DFT results

Q: What does DFT-PBEsol give for Sc3Ag2Ir [P-3m1, #164]?
A: The bulk modulus is 118 GPa.

Q: What does DFT-PBEsol give for Mg2TiTaN4 [P2/m, #10]?
A: The bulk resistivity at room temperature is 40.7 μΩ·cm.

Q: What does DFT-r2SCAN give for LaScIn2O6 [R-3, #148]?
A: The static εr is 15.3.

Q: What does PBEsol+SOC give for ordered Hf0.5Ti1.5Ga [P-3m1, #164]?
A: The DOS near EF (about ±0.2 eV) is 1.071 states/eV per atom.

Task: estimate the SG4 result for ordered Zr0.5Hf0.5GeO4 [Immm, #71] (P = 5 GPa) (remark: without LO-TO splitting).
Answer: highest-frequency Γ mode without LO–TO splitting 818 cm⁻¹

Task: estimate the DFT (LDA) result for BaPt2As [I-42d, #122].
Answer: atomic volume 26.3 Å³/atom

Q: What does DFT-PBEsol give for BaMnPF [P4/nmm, #129] (remark: without LO-TO splitting)?
A: The highest-frequency Γ mode without LO–TO splitting is 374 cm⁻¹.

Q: What does DFT-HSE06 give for ordered Cs0.5K1.5AgSb [Pm, #6]?
A: The average distance from K to its 15 nearest neighbors is 4.024 Å and the average distance from Cs to its 15 nearest neighbors is 4.020 Å.

Task: estimate the optB86b-vdW result for TiRh2Sn [Fmmm, #69].
Answer: atomic volume 15.5 Å³/atom

Task: estimate the SevenNet-l3i5+D3(BJ) (machine-learned potential) result for ordered Cd0.25Zn0.75S0.75Se0.25 [Pmm2, #25].
Answer: shear modulus (VRH average) 22.02 GPa, Young's modulus E in the Hill approximation 59.70 GPa, ν (Hill average) 0.356, polycrystalline longitudinal sound velocity 4.604 km s⁻¹, polycrystalline transverse sound velocity 2.179 km s⁻¹ and Debye temperature ΘD from the average sound velocity 261.9 K

Task: estimate the DFT (LDA) result for K2InTlI6 [R3, #146].
Answer: hole effective mass (harmonic mean over directions) 0.962 mₑ

Q: What does PBEsol+U give for LiAg3TiSe2S2 [Cmm2, #35]?
A: The conduction-band effective mass is 0.91 mₑ.

Q: What does evGW0@r2SCAN give for Nb2Ru3Sn2 [R3m, #160]?
A: The calculated energy gap is 0.27 eV.

Task: estimate the Stillinger-Weber (force field) result for Cd2ZnTe3 [P3m1] (remark: without LO-TO splitting).
Answer: highest-frequency Γ mode without LO–TO splitting 263 cm⁻¹

Q: What does rVV10 give for HgP2 [P63/mmc, #194] (P = 2 GPa)?
A: The ΔV/V is -6.315 %.

Task: estimate the r2SCAN+D3(BJ) result for Cd3HgSeTe3 [R3m].
Answer: ΔEf -0.47 eV per atom

Q: What does DFT-PBEsol give for magnesium orthostannate [C2/m, #12]?
A: The calculated energy gap is 2.56 eV.

Q: What does DFT-HSE06 give for ordered Hg0.25Zn0.75S0.5Se0.5 [Pm, #6] ([100] axis strained by +3%, remaining dimensions unchanged) (remark: without LO-TO splitting)?
A: The highest-frequency Γ mode without LO–TO splitting is 302 cm⁻¹.

Q: What does PET-OMat-S (machine-learned potential) give for Pb3SnO6 [R-3, #148] (P = 1.5 GPa)?
A: The softest optical mode frequency at q = 0 (negative if unstable) is 50.90 cm⁻¹.

Q: What does HSE06+D3(BJ) give for HfVI6 [P-31m] (remark: not the ground state)?
A: The largest local spin magnetic moment μ_spin is 2.599 μB.

Task: estimate the PET-OMat-S+D3(BJ) (machine-learned potential) result for Ba2TlInSb2 [Cm, #8].
Answer: bulk modulus 29 GPa

Task: estimate the PET-OMAD-S (machine-learned potential) result for Zr6AlSn [P4/mmm, #123].
Answer: single-crystal elastic constant C44 59.84 GPa, ν (Hill average) 0.323, polycrystalline longitudinal sound velocity 4.588 km s⁻¹, polycrystalline transverse sound velocity 2.347 km s⁻¹ and Debye temperature ΘD from the average sound velocity 284.5 K

Task: estimate the BKS (force field) result for stishovite (silica) [P42/mnm, #136] (-2% [100] uniaxial strain).
Answer: atomic volume 7.6 Å³/atom
As measured, unstrained SiO2 (P42/mnm) has a volume of 7.75 Å³/atom (diffraction).

Q: What does PET-OMAD-S (machine-learned potential) give for YZnGa [P63mc, #186]?
A: The softest optical mode frequency at q = 0 (negative if unstable) is 104.0 cm⁻¹.